Calculated properties

## Sr2Fe2O5 in Fdd2
r2SCAN+U results
volume: 14 Å³/atom
experiment: Sr2Fe2O5 (Ima2): volume = 13.57 Å³/atom (diffraction)

## LuPtP in P6̄m2
r²SCAN results
volume: 18 Å³/atom

## CoFeO(PO₄) in Pnma
r2SCAN+U results
calculated least direct gap: 2.35 eV

## antiperovskite Eu₃PbO
r2SCAN+rVV10 results
volume: 25 Å³/atom